First-principles data

Si (space group Ia$\bar{3}$, No. 206)
functional: PET-OMat-S (machine-learned potential)
remark: without LO-TO splitting
highest-frequency Γ mode without LO–TO splitting: 448 cm-1
measured: Si (diamond cubic, Fd-3m): highest zone-centre phonon 520 cm⁻¹ (single crystal, micro-Raman)

L12 TiIr3 (space group Pm-3m), -2% biaxial strain in the (111) plane
functional: r2SCAN
remark: without LO-TO splitting
highest-frequency Γ mode without LO–TO splitting: 242 cm-1

Nb3W2Mo2 (space group R-3m)
functional: PBEsol
remark: without LO-TO splitting
highest-frequency Γ mode without LO–TO splitting: 256 cm-1

HgZrSe$_{2}$ (space group R$\bar{3}$m, No. 166)
functional: PET-OMAD-S (machine-learned potential)
remark: without LO-TO splitting
highest-frequency Γ mode without LO–TO splitting: 259 cm-1

Al$_{2}$MnCr$_{3}$ (space group P4mm, No. 99), same cell size and shape as Cr$_{3}$MnGa$_{2}$
functional: HSE06
remark: without LO-TO splitting
highest-frequency Γ mode without LO–TO splitting: 447 cm-1

In$_{4}$RbI$_{5}$ (space group I4/m, No. 87), +1.5% biaxial strain parallel to (001)
functional: PET-OMAD-S (machine-learned potential)
remark: without LO-TO splitting
highest-frequency Γ mode without LO–TO splitting: 116 cm-1

SnZnF$_{6}$ (space group R$\bar{3}$, No. 148)
functional: PET-OMat-S (machine-learned potential)
remark: without LO-TO splitting
highest-frequency Γ mode without LO–TO splitting: 582 cm-1

BiTlLi$_{2}$Br$_{6}$ (space group R$\bar{3}$, No. 148)
functional: PET-OMat-S (machine-learned potential)
remark: without LO-TO splitting
highest-frequency Γ mode without LO–TO splitting: 227 cm-1